{"formula": "B2 AuMg", "sg": "Pm3̄m, cubic", "xc": "SevenNet-l3i5 (machine-learned potential)", "longitudinal speed of sound in a polycrystal [km/s]": 3.090, "transverse speed of sound in a polycrystal [km/s]": 0.944, "elastic Debye temperature [K]": 121.9}
{"formula": "rock salt VN", "sg": "Fm3̄m, cubic", "xc": "DFT-PBE", "longitudinal speed of sound in a polycrystal [km/s]": 9.279, "transverse speed of sound in a polycrystal [km/s]": 5.116, "elastic Debye temperature [K]": 824.0, "expt.": "Debye temperature = 420 K (B1, calorimetric, computed per mole of metal atoms only, low-temperature specific heat)"}
{"formula": "Nb", "sg": "Im-3m", "xc": "GFN1-xTB (tight binding)", "longitudinal speed of sound in a polycrystal [km/s]": 4.270, "transverse speed of sound in a polycrystal [km/s]": 2.090, "elastic Debye temperature [K]": 261.5, "expt.": "longitudinal speed of sound = 4.92 km/s (polycrystal, 293 K), transverse speed of sound = 2090 m/s, Debye temperature = 275 K (bcc, calorimetric, approximate)"}
{"formula": "alpha-Al", "xc": "DFT-PBEsol", "longitudinal speed of sound in a polycrystal [km/s]": 6.762, "transverse speed of sound in a polycrystal [km/s]": 3.445, "elastic Debye temperature [K]": 454.2, "expt.": "longitudinal speed of sound = 6.42 km/s (polycrystal, 295 K), transverse speed of sound = 3111 m/s, or 3.111 km/s (isotropic, derived from tabulated elastic moduli), Debye temperature = 428 K (fcc)"}
{"formula": "cubic ZrCu₂Ag", "sg": "Fm3̄m, cubic", "xc": "MACE-MPA-0 (machine-learned potential)", "longitudinal speed of sound in a polycrystal [km/s]": 4.412, "transverse speed of sound in a polycrystal [km/s]": 2.120, "elastic Debye temperature [K]": 281.1}
{"formula": "zinc blende CdS", "xc": "MACE-MPA-0+D3(BJ) (machine-learned potential)", "longitudinal speed of sound in a polycrystal [km/s]": 3.924, "transverse speed of sound in a polycrystal [km/s]": 1.600, "elastic Debye temperature [K]": 183.6, "expt.": "CdS (P63mc): transverse speed of sound = 1.76 km/s; CdS (hexagonal, P63mc): Debye temperature = 215 K; CdS (wurtzite, P63mc): longitudinal speed of sound = 4.24 km/s"}
{"formula": "Hg3P2", "sg": "Pn-3m", "xc": "SevenNet-0 (machine-learned potential)", "longitudinal speed of sound in a polycrystal [km/s]": 2.555, "transverse speed of sound in a polycrystal [km/s]": 0.548, "elastic Debye temperature [K]": 62.35}
{"formula": "antifluorite Mg₂Sn", "sg": "Fm3̄m, cubic", "case": "in the Mg₂Pb lattice", "xc": "AM05", "longitudinal speed of sound in a polycrystal [km/s]": 4.452, "transverse speed of sound in a polycrystal [km/s]": 2.679, "elastic Debye temperature [K]": 293.8, "expt.": "unstrained Mg2Sn (Fm-3m): Debye temperature = 240 K (300 K)"}
{"formula": "L10 CoPt", "xc": "DFT-PBEsol", "longitudinal speed of sound in a polycrystal [km/s]": 5.075, "transverse speed of sound in a polycrystal [km/s]": 2.776, "elastic Debye temperature [K]": 392.7}
{"formula": "zinc blende BP", "xc": "rVV10", "longitudinal speed of sound in a polycrystal [km/s]": 11.33, "transverse speed of sound in a polycrystal [km/s]": 7.442, "elastic Debye temperature [K]": 1061, "expt.": "Debye temperature = 985 K"}
{"formula": "orthorhombic ordered AlAs₀.₈₇₅P₀.₁₂₅", "sg": "Pmm2, orthorhombic", "xc": "DFT-PBEsol", "longitudinal speed of sound in a polycrystal [km/s]": 6.005, "transverse speed of sound in a polycrystal [km/s]": 3.371, "elastic Debye temperature [K]": 395.0}
{"formula": "cubic ordered SnSe₀.₇₅S₀.₂₅", "sg": "Pm3̄m, cubic", "xc": "DFT-PBE", "longitudinal speed of sound in a polycrystal [km/s]": 3.966, "transverse speed of sound in a polycrystal [km/s]": 2.245, "elastic Debye temperature [K]": 247.5}
{"formula": "SrMg", "sg": "Pm-3m", "case": "on the lattice of SrHg", "xc": "SevenNet-l3i5 (machine-learned potential)", "longitudinal speed of sound in a polycrystal [km/s]": 3.994, "transverse speed of sound in a polycrystal [km/s]": 1.917, "elastic Debye temperature [K]": 201.0}
{"formula": "rock salt SnS", "sg": "Fm3̄m, cubic", "case": "in the PbS lattice", "xc": "DFT-PBE", "longitudinal speed of sound in a polycrystal [km/s]": 4.042, "transverse speed of sound in a polycrystal [km/s]": 2.461, "elastic Debye temperature [K]": 268.4, "expt.": "unstrained SnS (Pnma): longitudinal speed of sound = 3715 m/s (ultrasonic pulse echo), transverse speed of sound = 1701 m/s (ultrasonic pulse echo), Debye temperature = 198 K (from elastic constants, ultrasonic pulse echo)"}
{"formula": "monoclinic In₅AlP₄As₂", "sg": "Cm, monoclinic", "xc": "DFT-PBEsol", "longitudinal speed of sound in a polycrystal [km/s]": 4.775, "transverse speed of sound in a polycrystal [km/s]": 2.599, "elastic Debye temperature [K]": 293.9}
{"formula": "cubic BaZrO₃", "sg": "Pm3̄m, cubic", "xc": "PET-OMat-S (machine-learned potential)", "longitudinal speed of sound in a polycrystal [km/s]": 6.681, "transverse speed of sound in a polycrystal [km/s]": 3.890, "elastic Debye temperature [K]": 518.8, "expt.": "Debye temperature = 544 K (from elastic constants, ultrasonic pulse echo)"}